Simulation summary

Ge2ZrTiO6 (space group I4mm) | rSCAN | volume 13.3 Å³/atom
zinc-blende HgSe (space group F-43m) | PET-MAD-S 1.6 (machine-learned potential) | volume 29.8 Å³/atom [experiment: volume = 27.98 Å³/atom (diffraction)]